First-principles data

Measurements on unstrained AgAlS2 (P3m1) find a volume of 18.14 Å³/atom (diffraction).
Task: estimate the DFT-PBEsol result for AgAlS2 (space group P3m1) (+1.5% isotropic strain within the (0001) plane).
Answer: atomic volume 18.2 Å3/atom

Q: What does DFT-PBEsol give for WPt2Ni (space group I4/mmm)?
A: The elastic constant C13 is 246.6 GPa, the elastic constant C33 is 440.5 GPa, the elastic constant C44 is 169.1 GPa, the Hill-averaged Poisson ratio is 0.315, the isotropic aggregate VP is 5.037 km s⁻¹ and the S-wave velocity of the polycrystalline material is 2.616 km s⁻¹.